Computed values

tetragonal F₆FeV [No. 123] by r2SCAN+U -> cell volume per atom 14.4 Å3/atom
monoclinic As₄CaPa₂ [No. 9], ISPIN = 1 by r²SCAN -> formation energy per atom -1.22 eV atom⁻¹
Cu4IBr2Cl [P-42m] by r2SCAN+rVV10 -> calculated min. direct gap 1.02 eV
Rb2NbHO3 [I4mm] by HSE -> cell volume per atom 16.8 Å3/atom
Na2Tl3GaO4 [P1] by r²SCAN -> net spin moment 0.00 Bohr magnetons per atom
monoclinic KS₂Sb [No. 15] by HSE06+D3 -> net spin moment 0.00 Bohr magnetons per atom
CaCd2In2P4 [P-3m1] by r²SCAN -> formation energy per atom -0.48 eV atom⁻¹
trigonal BBaO₃Tl [No. 164] by HSE -> calculated min. direct gap 3.83 eV
rhombohedral AuF₆K [No. 166] by r²SCAN -> formation energy per atom -1.69 eV atom⁻¹
TbRhPd3Cd3 [R-3m] by r²SCAN (remark: 4f moments left out) -> net spin moment 0.00 Bohr magnetons per atom
TiIrSn [F-43m] by r²SCAN -> net spin moment 0.32 Bohr magnetons per atom
rhombohedral Cs₃I₉W₂ [No. 160] by r2SCAN+rVV10 -> largest local moment 1.46 μ_B, μ_0M 0.00 T
hexagonal As₂Fe₃GeLi₃ [No. 189] by r²SCAN -> formation energy per atom -0.33 eV atom⁻¹
tetragonal AlScTi₂ [No. 139] by GGA-PBE -> calculated density 3.82 g/cm3, energy relative to competing phases 109 meV per atom, atomization energy per atom 4.70 eV atom⁻¹, density of states at the Fermi level 1.30 per eV per atom
rhombohedral I₃RbSi [No. 160] by r2SCAN+rVV10 -> net spin moment 0.00 Bohr magnetons per atom
β-pyrochlore CsO₆W₂ by r2SCAN+rVV10 -> net spin moment 0.11 Bohr magnetons per atom
rhombohedral Cl₃GeH₄N [No. 160] by r2SCAN+D4 -> calculated energy band gap 2.14 eV
cubic Ba₂CrO₆Ru [No. 225] by r2SCAN+U -> net spin moment 0.00 Bohr magnetons per atom
monoclinic Fe₃O₁₂RuV₂ [No. 9] by r2SCAN+U -> net spin moment 0.11 Bohr magnetons per atom
ZnMn2Te4 [I-4] by r²SCAN -> cell volume per atom 30.9 Å3/atom
B1 AsGd by r²SCAN -> calculated density 7.56 g/cm3, energy relative to competing phases -378 meV per atom, atomization energy per atom 5.19 eV atom⁻¹, density of states at the Fermi level 0.08 per eV per atom
orthorhombic Co₄CuFeS₆ [No. 21] by r²SCAN -> calculated density 4.24 g/cm3, energy relative to competing phases 12 meV per atom, atomization energy per atom 4.27 eV atom⁻¹
trigonal FeS [No. 150] by r²SCAN -> cell volume per atom 15.0 Å3/atom [experimental value: FeS (P-62c): volume = 15.09 Å³/atom (diffraction)]
monoclinic AuBr₄Rb [No. 14] by HSE -> calculated min. direct gap 2.53 eV
monoclinic Br₆HgMgRb₂ [No. 12] by r2SCAN+rVV10 -> cell volume per atom 30.1 Å3/atom
orthorhombic ClLiO₄ [No. 62] by r2SCAN0 -> cell volume per atom 11.6 Å3/atom [experimental value: volume = 12.05 Å³/atom (diffraction)]
cubic perovskite AgNiF3 [Pm-3m] by HSE06+D3 -> net spin moment 0.00 Bohr magnetons per atom
trigonal Cs₂F₆Hf [No. 164] by r2SCAN+rVV10 -> modulus of rigidity 15 GPa, Young's modulus 38 GPa
tetragonal Ag₂Cl₆Re [No. 87] by r2SCAN+rVV10 -> cell volume per atom 25.6 Å3/atom [experimental value: Ag2Cl6Re (R-3): volume = 23.19 Å³/atom (293 K, diffraction)]
orthorhombic As₃Nb₂Ta₄ [No. 38] by GGA-PBE -> calculated density 11.60 g/cm3, energy relative to competing phases 87 meV per atom, atomization energy per atom 6.54 eV atom⁻¹, density of states at the Fermi level 0.61 per eV per atom
Ru2OsIr [Pmm2] by r²SCAN -> net spin moment 0.00 Bohr magnetons per atom
orthorhombic CdCs₄Se₄Sr [No. 23] by HSE06 under pressure (with r2SCAN+rVV10's cells and pressures) -> HSE06 minimum direct gap deformation potential dE_g^dir/d ln V -3.21 eV